Al4PAs3 [Pmm2] (-4.5% uniaxial strain along [001]) was studied in DFT-PBEsol, where its average volume per atom equals 22 Å^3/atom.

Sc3Ir2In [P4/mmm] was studied in vdW-DF3-opt1, where its electronic density of states near the Fermi level (within about 0.2 eV) equals 0.416 states/eV per atom.

Within DFT-r2SCAN, WC-type ZrS is found to have an electronic density of states near the Fermi level (within about 0.4 eV) of 0.156 states/eV per atom.

Within LDA (VWN), Hf$_2$ZrTiN$_4$ [#47] is found to have an electronic density of states near the Fermi level (within about 0.2 eV) of 0.361 states/eV per atom.

MAX-phase Ti$_2$GaN was studied in DFT-r2SCAN, where its electronic density of states near the Fermi level (within about 0.2 eV) equals 0.400 states/eV per atom.

Within rMS-RPBEl, Hg$_3$Zn$_3$Se$_4$Te$_2$ [#8] (at a pressure of 2 GPa) is found to have a theoretical minimum direct energy gap of 0.152 eV.

When unstrained SiO2 (P41212) is measured, the volume is 14.40 Å³/atom (338 K, diffraction). low cristobalite (SiO$_2$) ((001)-plane biaxial strain: -0.5%) was studied in DFT-r2SCAN, where its average volume per atom equals 14 Å^3/atom.

Ge$_4$SSe$_2$Te [#160] was studied in DFT-HSE06, where its theoretical minimum direct energy gap equals 0.981 eV and its m$_h$* (harmonic average over directions) equals 0.405 m₀.

CaCdGe [P4/nmm] was studied in DFT-PBEsol, where its wavenumber of the lowest-lying optical phonon at the Brillouin zone centre (negative if imaginary) equals 85.75 1/cm.

When PbF2 (Pnma) is measured, the bulk modulus is 66 GPa (PbCl2 type). alpha-PbF2 [Pnma] was studied in PET-OMAD-S (machine-learned potential), where its incompressibility equals 47 GPa.

ZnYScAl [#216] was studied in OFR2, where its electronic density of states near the Fermi level (within about 0.2 eV) equals 0.586 states/eV per atom and its average Fermi velocity equals 3.688 10⁵ m/s.

Within PET-OMat-S (machine-learned potential), Ag$_2$CdI$_4$ [#111] is found to have an average volume per atom of 40 Å^3/atom.

Sn$_2$C$_3$Si$_3$ [#35] was studied in DFT-PBEsol (remark: without LO-TO splitting), where its highest phonon wavenumber at q = 0 (without LO–TO splitting) equals 1212 1/cm.

Experiment gives BaCu2O2 (I41/amd) at ambient pressure a volume of 16.48 Å³/atom (diffraction). BaCu2O2 [I41/amd] (at 6 GPa) was studied in PET-MAD-S 1.6 (machine-learned potential), where its average volume per atom equals 15 Å^3/atom.

Nb$_2$CuAl [#139] was studied in DFT-PBEsol, where its average volume per atom equals 15 Å^3/atom.

Within PET-OMat-S (machine-learned potential), BaCu$_2$SiSe$_2$Te$_2$ [#5] is found to have an average volume per atom of 28 Å^3/atom.

cristobalite-type PNO [#24] (-0.8% strain applied along the [100] axis) was studied in PET-OMat-S (machine-learned potential), where its E$_{strain}$ equals 0.241 meV atom⁻¹ and its uniaxial normal stress (compression negative) equals -0.747 GPa.

Within DFT-PBEsol, NbPt3 [P63/mmc] (on the lattice of NbIr3) is found to have a theoretical bandgap energy of 0.0 eV.

BaCa$_3$Zn$_2$ [#99] was studied in PET-OMat-S (machine-learned potential), where its formation energy per atom equals -0.1 eV atom⁻¹.

Within PET-MAD-S 1.6 (machine-learned potential), Zr$_4$Si$_3$Ge [#6] is found to have a S-wave velocity of the polycrystalline material of 3.709 km/s and a Debye temperature derived from elastic moduli of 466.8 K.

Ti$_2$Al [#189] was studied in DFT-HSE06, where its average volume per atom equals 17 Å^3/atom.

Mg$_2$Si$_2$P$_3$As [#5] was studied in DFT-r2SCAN, where its formation energy per atom equals -0.5 eV atom⁻¹.

Within DFT-r2SCAN, SrTa2O6 [C2/m] (+2.4% shear strain between [100] and [010]) is found to have a mean distance to the closest neighbouring atom of 1.945 angstrom, a distance from tantalum to the closest atom in its first coordination shell of 1.818 angstrom and a longest Ta bond length in the first coordination shell of 2.222 angstrom.

Within vdW-DF2, BaSrPdGa [#160] is found to have a formation energy per atom of -0.6 eV atom⁻¹.